[DFT-LDA] Al₆InP₇ (Cm, No. 8), neutral phosphorus monovacancy (site 5 of 7), 42-atom cell (remark: doubtful): net spin moment of the cell = 0.250 μB, largest spin moment on one atom = 0.018 μB
[MACE-MPA-0 (machine-learned potential)] TiZrSe₄ (P2/m, No. 10), nanosheet, 1 layer (remark: doubtful: it includes the strain energy of another functional's geometry): formation energy = -1.20 eV per atom
[r2SCAN meta-GGA] HfTiO4 (C2/m) (remark: doubtful: it includes the strain energy of another functional's geometry): formation energy = -3.57 eV per atom [measured: HfTiO4 (orthorhombic alpha-PbO2 type, disordered, Pbcn): formation enthalpy -2034 kJ/mol (powder, 298 K, oxide-melt solution calorimetry with tabulated oxide enthalpies)]
[LAK] vacancy-ordered double perovskite PtCs₂Br₆(110) slab, 15.0 Å film: ionization potential = 6.74 eV
[PET-MAD-S 1.6 (machine-learned potential)] Ga6NP2As3 (Cm): bulk modulus = 79 GPa
[r2SCAN meta-GGA] Ta3WN4 (P-6m2), Bi substituting for Ta (site 2 of 2), 1 in 12: density of states within about 0.4 eV of the Fermi level = 0.239 states/eV per atom
[r2SCAN+D3(BJ)-ATM] 3R-MoS₂ (R3m, No. 160): formation energy = -1.06 eV per atom [measured: MoS2 (molybdenite, C7, P63/mmc): formation enthalpy -276.1 kJ/mol (298.15 K)]
[DFT (PBEsol)] SnCu₂Ag₂Ni₈Sb₃ (I4/mmm, No. 139): formation energy = -0.10 eV per atom
[r2SCAN meta-GGA] Sc4Ir7Si6 (Im-3m), neutral Ir vacancy (6-fold site), 34-atom cell: mean outward shift of the defect site's first shell of neighbours = 0.098 Å, largest shift of a host atom = 0.098 Å
[HSE06@PBE] 3R-MoSe₂, nanosheet, 2 layers (remark: doubtful): ionization potential = 5.14 eV
[DFT-LDA] GeSiP₂ (Cm, No. 8) (remark: doubtful: it includes the strain energy of another functional's geometry): formation energy = -0.07 eV per atom
[revPBE] Ir₆YLuC₄ (P6/mmm, No. 191): density of states within about 0.4 eV of the Fermi level = 0.474 states/eV per atom
[PET-OMat-S (machine-learned potential)] BVS₄ (I-4, No. 82): elastic constant C44 = 15.75 GPa, Poisson's ratio (Hill average) = 0.225, longitudinal speed of sound in a polycrystal = 3.968 km/s, transverse speed of sound in a polycrystal = 2.364 km/s, elastic Debye temperature = 279.4 K
[DFT (PBEsol)] AlInCu₂O₄(11-20) slab (P-3m1, No. 164), 6.1 Å film: surface energy = 0.82 J/m²
[PBE+D3(BJ)] WTe2 (Pmn21), sheet, 2 layers (remark: doubtful: the result may have an error that comes from the set-up or the analysis): work function = 4.39 eV [measured: WTe2 (Pmn21): work function 4.9 eV ((001) face, laser ARPES)]
[HSEsol] SnSi₂Ge₃ (Cm, No. 8), neutral germanium monovacancy (site 4 of 4), 36-atom cell: largest spin moment on one atom = 0.008 μB